MgScIrPb (F-43m) by MS0 -> enthalpy of formation -0.34 eV per atom
Be2Si2N3Sb (C2) by DFT-HSE06 (remark: doubtful: it includes the strain energy of another functional's geometry) -> enthalpy of formation -0.62 eV per atom
SrAg₂GeCl₆ (R3) by WC -> enthalpy of formation -1.34 eV per atom
RbCsBr₄ (C2/m) by SG4 -> enthalpy of formation -1.29 eV per atom
GaPt₇ (Fm3̄m) by DFT-r2SCAN -> enthalpy of formation -0.23 eV per atom
Ti2Te (P63/mmc) by DFT (LDA) -> enthalpy of formation -0.32 eV per atom
SnCs₂Cl₅I (I4mm) by N12 -> enthalpy of formation -1.39 eV per atom
GaAl₂Zn₃Ir₆ (Immm) by DFT-r2SCAN -> enthalpy of formation -0.58 eV per atom
HfBa₂Se₄ (I4/mmm) by DFT-PBEsol -> enthalpy of formation -1.76 eV per atom
dititanium nitride (Cmcm) by DFT (LDA) -> enthalpy of formation -1.60 eV per atom; vs experiment: Ti2N (P42/mnm): formation enthalpy -397.4 kJ/mol (handbook value quoted as experimental)
Ni₂HfLa (Amm2) by MACE-MPA-0 (machine-learned potential) -> enthalpy of formation -0.29 eV per atom
Al₂Sr₃P₄ (C2/c) by DFT-r2SCAN -> enthalpy of formation -1.20 eV per atom
Zn₃AgIr₂ (Cmmm) by DFT-PBEsol -> enthalpy of formation -0.14 eV per atom
Al₈AsN₇ (F4̄3m) by DFT-r2SCAN -> enthalpy of formation -1.22 eV per atom
Mg2CdSnTe4 (P2/m) by BEEF-vdW -> enthalpy of formation -0.53 eV per atom
Mo2PtNi (I4/mmm) by DFT-PBEsol -> enthalpy of formation -0.16 eV per atom
ZnHg₃Cd₂S₆ (Cm) by PBEsol+D3 (remark: doubtful: it includes the strain energy of another functional's geometry) -> enthalpy of formation -0.48 eV per atom
Al₃PtCa (I4mm) by DFT-r2SCAN -> enthalpy of formation -0.75 eV per atom
Sn₄PtPd₃ (Pm) by DFT-r2SCAN -> enthalpy of formation -0.52 eV per atom
NaAlSn2O6 (R3) by PBEsol+D3 (remark: doubtful: it includes the strain energy of another functional's geometry) -> enthalpy of formation -2.12 eV per atom
LiY₃Mg₂ (P4/mmm) by MACE-MPA-0 (machine-learned potential) -> enthalpy of formation -0.03 eV per atom
Bi₄AlIn₃ (P4̄m2) by WC (remark: doubtful: it includes the strain energy of another functional's geometry) -> enthalpy of formation 0.06 eV per atom
GaZr₃ (P6₃/mmc) by DFT-HSE06 -> enthalpy of formation -0.33 eV per atom
AuIn (P63/mmc) by LAK -> enthalpy of formation -0.25 eV per atom; vs experiment: AuIn (phase not stated): formation enthalpy -10.8 kcal/mol (298.15 K)